Task: estimate the DFT (PBE) result for a (110)-oriented IrTe2 surface [C2/m] (9.3 Å film).
Answer: work function 4.9 eV
In the lab, IrTe2 (P-3m1) shows a work function of 5.3 eV (single crystal, (001) face, 298 K, photoemission secondary-electron edge).

Task: estimate the DFT (PBEsol) result for a (11-20)-oriented FeCoNi surface [P3m1] (3.7 Å film).
Answer: work function 4.5 eV

Task: estimate the DFT-LDA result for a (110)-oriented TiAu4 surface [I4/m] (4.5 Å film).
Answer: work function 5.1 eV

Q: What does PBE+D3(BJ) give for a sheet of TiSSe [P3m1] (4 layers) (remark: doubtful)?
A: The work function is 5.5 eV.

Q: What does r2SCAN meta-GGA give for a (001)-oriented α-NaHg surface (8.0 Å film)?
A: The work function is 2.9 eV.

Q: What does DFT (PBEsol) give for the (010) surface of Y2GaSn2As [Amm2] (6.6 Å film)?
A: The work function is 3.9 eV.

Q: What does DFT (PBE) give for a (111)-oriented fcc Ag surface (12.0 Å film)?
A: The work function is 4.4 eV.
Experimentally, it has a work function of 4.42 eV (single crystal, (111) face).

Q: What does rev-vdW-DF2 give for a 2D slab of CdI2-type FeBr2 [P-3m1] (1 layer)?
A: The work function is 5.4 eV.